{"formula": "Sn2VMn3O8", "sg": "C2/m", "xc": "DFT-r2SCAN", "maximum site-projected spin moment [μB]": 4.520}
{"formula": "La2Co9Al16", "sg": "Immm", "xc": "DFT-PBE", "maximum site-projected spin moment [μB]": 0.000}
{"formula": "Cr2F3Cl3", "case": "2D form", "xc": "DFT-PBEsol", "maximum site-projected spin moment [μB]": 2.714}
{"formula": "CsCrP2Te7", "sg": "C2", "case": "-1% uniaxial strain along [100]", "xc": "DFT-PBE", "maximum site-projected spin moment [μB]": 2.844, "strain energy per atom [meV per atom]": 0.362, "uniaxial stress σ (positive in tension) [GPa]": -0.283}
{"formula": "Ru2GdBGe", "sg": "Cmcm, no. 63", "xc": "PBE+U", "maximum site-projected spin moment [μB]": 6.910}
{"formula": "Sr3Co2O5Cl2", "sg": "I4/mmm", "case": "-0.75% uniaxial strain along [110]", "xc": "DFT-r2SCAN", "remark": "doubtful", "maximum site-projected spin moment [μB]": 2.688}
{"formula": "VGaCGe", "sg": "P3m1, no. 156", "case": "pressurized to 1.5 GPa", "xc": "revPBE", "remark": "doubtful", "maximum site-projected spin moment [μB]": 1.506}
{"formula": "orthorhombic PVO4", "sg": "Cmcm, no. 63", "experiment": "ordered moment 0.8 μB (for V, at 2 K, by neutron diffraction, on a powder)", "xc": "DFT-PBE", "remark": "not the ground state", "maximum site-projected spin moment [μB]": 1.505}
{"formula": "VGaAg2Te4", "sg": "I-4, no. 82", "case": "uniaxially strained by +3% along [001], zero transverse strain", "xc": "DFT (LDA)", "maximum site-projected spin moment [μB]": 1.808, "strain energy per atom [meV per atom]": 5.260, "uniaxial stress σ (positive in tension) [GPa]": 1.970}
{"formula": "Hg3Ni2Fe", "sg": "Fd-3m, no. 227", "xc": "DFT-PBE", "maximum site-projected spin moment [μB]": 2.970}
{"formula": "MnCdSe2", "sg": "Cm, no. 8", "case": "uniaxially strained by +2.25% along [001], zero transverse strain", "xc": "PBE0", "maximum site-projected spin moment [μB]": 4.356}
{"formula": "CaNiP2O7", "sg": "P-1", "xc": "DFT-r2SCAN", "maximum site-projected spin moment [μB]": 1.740}
{"formula": "Co2Ca3Ba2Sb6", "sg": "Pbam, no. 55", "xc": "DFT-PBE", "maximum site-projected spin moment [μB]": 1.110}
{"formula": "Rb2CuCl4 (rubidium tetrachlorocuprate(II))", "sg": "Cmce, no. 64", "case": "under biaxial strain of +1% in the (001) plane", "xc": "DFT-PBEsol", "maximum site-projected spin moment [μB]": 0.475, "strain energy per atom [meV per atom]": 0.505, "direction-averaged in-plane stress σip (positive for tension) [GPa]": 0.376}
{"formula": "MnB2O4", "sg": "C2/c, no. 15", "xc": "DFT-r2SCAN", "maximum site-projected spin moment [μB]": 4.580}
{"formula": "M′-type neodymium orthotantalate", "case": "under biaxial strain of +2% in the (010) plane", "xc": "DFT-PBEsol", "maximum site-projected spin moment [μB]": 2.810, "direction-averaged in-plane stress σip (positive for tension) [GPa]": 5.260}
{"formula": "FeCu2AgF7", "sg": "C2/c, no. 15", "xc": "PBE+U", "maximum site-projected spin moment [μB]": 3.790}
{"formula": "monoclinic Cr3Se4", "sg": "C2/m", "experiment": "ordered moment 3 μB (for Cr, 4.2 K, Cr II site)", "xc": "DFT-HSE06", "maximum site-projected spin moment [μB]": 3.463}
{"formula": "Ba2NiO3F", "sg": "P4/nmm", "xc": "DFT-r2SCAN", "maximum site-projected spin moment [μB]": 1.050}
{"formula": "SnWNiBaO6", "sg": "F-43m, no. 216", "xc": "DFT-PBEsol", "maximum site-projected spin moment [μB]": 1.585}
{"formula": "NiBr2", "sg": "R-3m", "case": "+1.6% biaxial strain in the (0001) plane", "experiment": "unstrained NiBr2 (CdCl2 type, R-3m): ordered moment 2 μB (for Ni)", "xc": "vdW-DF-C09", "maximum site-projected spin moment [μB]": 1.361, "strain energy per atom [meV per atom]": 3.825, "direction-averaged in-plane stress σip (positive for tension) [GPa]": 1.647}
{"formula": "AlInCo3O6", "sg": "Cm, no. 8", "xc": "PBE+U", "maximum site-projected spin moment [μB]": 2.670}
{"formula": "BiFeO3 (BFO)", "sg": "R3m, no. 160", "experiment": "BiFeO3 (R3c): ordered moment 3.9 μB (for Fe, give or take 0.2, including the spin that spreads onto neighbouring oxygen, at 5 K, by inelastic neutron scattering, on a single crystal)", "xc": "DFT-r2SCAN", "maximum site-projected spin moment [μB]": 3.958}
{"formula": "NiRbGe3O8", "sg": "C2, no. 5", "xc": "DFT-r2SCAN", "maximum site-projected spin moment [μB]": 1.990}